Calculations on a (11$\bar{2}$3) slab of Cd$_3$In$_2$S$_6$ (R3) with r2SCAN+rVV10 yield a surface energy of 0.6 J/m².

Calculations on bcc Fe (Im$\bar{3}$m) with r2SCAN meta-GGA yield a formation energy of 0.0 eV per atom.

With r2SCAN+rVV10, we obtain for Rb$_2$TiTeO$_6$ (R3) a shear modulus of 36 GPa and a Young's modulus of 93 GPa.

With r2SCAN meta-GGA, we obtain for La$_3$Al$_2$ (Imm2) a magnetic moment of 0.0 μB per atom.

With r2SCAN meta-GGA, we obtain for a (111) slab of TlPr$_3$O$_6$ (Ia$\bar{3}$) a surface energy of 0.7 J/m².

With r2SCAN+rVV10, we obtain for kotulskite (PdTe) (P63/mmc) a volume of 21 Å³ per atom. As measured, it has a volume of 21.17 Å³/atom (diffraction).

Calculations on ZnIn2SeS3 (P1) with r2SCAN meta-GGA yield a bulk modulus of 38 GPa.

Calculations on ZnGaPS (R3m) with r2SCAN with independent particles and HSE06's gap yield a Abbe number of 13.2, a spread of the onset of absorption between polarisations of 0.11 eV, an electronic permittivity by independent particles of 6.89, a limiting solar efficiency of a film 500 nm thick of 2.9 % and an absorption coefficient at 589 nm of 0.00 per μm.

With r2SCAN meta-GGA, we obtain for a (100) slab of LiSn$_4$Se$_8$ (F$\bar{4}$3m) a surface energy of 0.2 J/m².

With Boltzmann equation in r2SCAN+rVV10, we obtain for CdGeAsP (I212121) a share of the lattice thermal conductivity that is tunnelling between modes in r2SCAN with dispersion forces at 300 K of 0.72 %, a ratio of the best direction's lattice thermal conductivity to the worst's at 300 K by the Boltzmann equation in r2SCAN of 1.15, a lattice thermal conductivity in its worst direction at 300 K by the Boltzmann equation in r2SCAN of 7.60 W/(m K), a mean width of the phonons, as a share of their frequency, in r2SCAN with dispersion forces at 300 K of 1.0 % and a mean lattice thermal conductivity at 300 K by the Boltzmann equation in r2SCAN of 8.24 W/(m K).

With isotropic Eliashberg theory in r2SCAN, we obtain for Nb$_3$MoS$_8$ (Pm) a superconducting temperature by isotropic Eliashberg theory of 16.6 K.

With HSE06 hybrid DFT, we obtain for Gd$_2$Zr$_2$O$_7$ (Fd$\bar{3}$m) a magnetic moment of 0.0 μB per atom.

Calculations on BaRhSn (Pnma) with r2SCAN meta-GGA yield a volume of 26 Å³ per atom.

With HSE06 hybrid DFT, we obtain for SbP$_3$O$_9$ (Cc) a calculated least direct gap of 6.12 eV and a calculated band gap with spin-orbit coupling of 5.97 eV.

Calculations on AgIn$_3$Sb$_2$Te$_2$ (P$\bar{4}$m2) with HSEsol yield a calculated least direct gap of 0.44 eV, a density of 5.91 g/cm³ and an energy above competing phases of 7 meV/atom.

Calculations on ZrTiIr (Imma) with r2SCAN meta-GGA yield a bulk modulus of 185 GPa.